First-principles data

## InSc3BN5 (R3m)
DFT-PBEsol results
calculated bandgap energy: 0.69 eV

## ReSnS3Se (P3m1), +0.75% biaxial strain in the (0001) plane
PBE+D3(BJ) results
lattice strain perpendicular to the (0001) planes: -0.497 %

## rock-salt ZnO (Fm-3m)
PBE+D3 results
remark: doubtful: it includes the strain energy of another functional's geometry
relative energy vs. the wurtzite polymorph: 134.6 meV/atom

## AgAuCu2 (Pmm2)
LDA (VWN) results
calculated bandgap energy: 0.00 eV

## V2GaAlSe8 (C2), +1.5% biaxial strain in the (001) plane
DFT-PBEsol results
strain energy: 1.613 meV/atom
average in-plane stress (tensile positive): 0.670 GPa

## Zr2HfCN2 (Imm2)
DFT-PBEsol results
length of lattice vector a: 3.235 Å
lattice constant b: 4.567 Å
c: 9.717 Å
ρ_calc: 9.277 g cm⁻³
mean NN distance: 2.274 Å
shortest center-to-vertex distance in the Hf coordination polyhedron: 2.257 Å

## Cu3K3As2 (R-3m), +3% biaxial strain in the (0001) plane, other dimensions held
DFT-r2SCAN results
remark: doubtful
hole conductivity effective mass (directional harmonic mean): 0.908 m_e

## isoferroplatinum (FePt3)
DFT-PBEsol results
formation energy from the elements: -0.18 eV/atom
measured: formation enthalpy -82.78 kJ/mol (high-temperature direct synthesis calorimetry)

## TiZrBa2O6 (P4/mmm)
DFT-PBEsol results
average volume per atom: 13.6 Å^3/atom

## GeTiO4 (P-42_1m), on the lattice of HfTiO4
DFT-PBE results
remark: without LO-TO splitting
highest optical phonon frequency at Γ: 642 cm-1

## NiPd2PtSi4 (Pm), at 3 GPa
PET-MAD-S 1.6 (machine-learned potential) results
average volume per atom: 13.9 Å^3/atom

## ZrC (P63mc)
DFT-PBEsol results
average volume per atom: 16.0 Å^3/atom
measured: ZrC (Fm-3m): volume 12.98 Å³/atom (298 K, diffraction)

## ordered Sc0.5In0.5N (P4/mmm)
DFT-PBE results
modulus of rigidity (Hill average): 111.5 GPa
modulus of elasticity (Hill average): 276.6 GPa
c11: 354.2 GPa
c12: 66.81 GPa
c13: 120.1 GPa

## Pd2TeSeS2 (Pc), +1.2% uniaxial strain along [001]
DFT-r2SCAN results
average volume per atom: 23.4 Å^3/atom

## ordered PtS0.5Se1.5 (P3m1)
MACE-MPA-0 (machine-learned potential) results
remark: doubtful: it includes the strain energy of another functional's geometry
formation energy from the elements: -0.32 eV/atom

## tetragonal PbTiO3 (P4mm), +2% biaxial strain in the (110) plane
r2SCAN0 results
remark: doubtful: the step to a band edge, which was taken from another method's bands, may not hold here
calculated Eg^dir: 4.826 eV

## HgK2O2 (I4/mmm)
HSE06@PBE results
calculated bandgap energy: 3.58 eV

## YAgCs2Cl6 (Fm-3m)
SevenNet-l3i5 (machine-learned potential) results
bulk modulus K: 22 GPa

## matlockite-type PbFBr
DFT-PBE results
lowest Γ-point phonon frequency excluding acoustic modes (imaginary reported as negative): 32.89 cm-1
mean high-frequency relative permittivity: 4.894
static refractive index n(0) averaged over directions: 2.212

## TiAl2SrO6 (P4/mmm)
SevenNet-l3i5 (machine-learned potential) results
average volume per atom: 10.0 Å^3/atom

## ordered HgSe0.2Te0.8 (Cm), +1% biaxial strain in the (001) plane
RPBE results
average volume per atom: 37.2 Å^3/atom

## cubic lithium bismuthide
WC+SOC results
calculated bandgap energy: 0.00 eV
measured: band gap 0.7 eV (thermal gap)

## MgHgZnTe3 (P3m1), -4.5% biaxial strain in the (0001) plane
MACE-MPA-0 (machine-learned potential) results
lowest Γ-point phonon frequency excluding acoustic modes (imaginary reported as negative): 19.82 cm-1

## Cs2InScH6 (Fm-3m)
DFT-PBEsol results
hole conductivity effective mass (directional harmonic mean): 0.641 m_e

## Ni2CoGe6 (I4/mmm)
DFT-r2SCAN results
density of electronic states g(E) within roughly 0.2 eV on either side of the Fermi level: 0.358 states/eV per atom

## Li2Y (Fd-3m)
DFT (LDA) results
ρ_calc: 2.614 g cm⁻³
mean NN distance: 3.011 Å
length of lattice vector a: 8.053 Å
average Y-site bond length (16 nearest neighbors): 3.376 Å

## Al8Cu4Sc (I4/mmm)
DFT-PBE results
density of electronic states g(E) within roughly 0.4 eV on either side of the Fermi level: 0.297 states/eV per atom

## AlGa2PAs2 (P3m1), +1.5% biaxial strain in the (11-20) plane, other dimensions held
DFT-r2SCAN results
mean NN distance: 2.431 Å
shortest center-to-vertex distance in the Ga coordination polyhedron: 2.401 Å
maximum first-shell Ga–neighbour separation r_max: 2.479 Å

## In2Al2GaSb5 (C2)
SCAN results
remark: doubtful: it includes the strain energy of another functional's geometry
formation energy from the elements: -0.20 eV/atom

## AuNiO2 (P63/mmc), +1.5% uniaxial strain along [1-100]
DFT (LDA) results
magnetization M: 0.13 μB/atom

## YLaTe6, isolated sheet, +0.75% biaxial strain in its plane
DFT-PBEsol results
density of electronic states g(E) within roughly 0.2 eV on either side of the Fermi level: 0.259 states/eV per atom
strain energy: 1.651 meV/atom
mean normal membrane stress (tension positive): 1.390 N/m

## HfGe2TiO8 (Pmm2), +1% uniaxial strain along [010]
PBE+D3(BJ) results
conduction-band effective mass: 0.39 m_e